Simulation summary

α-PbO2-type SnO2 in Pbcn, no. 60 by SCAN → calculated E_g 1.5 eV; vs experiment: SnO2 (Pbcn): band gap 3.74 eV (film, optical transmission)
Sr2Mn2CuO5 in C2/m, no. 12 by PBE+U → ΔE_f -2.2 eV/atom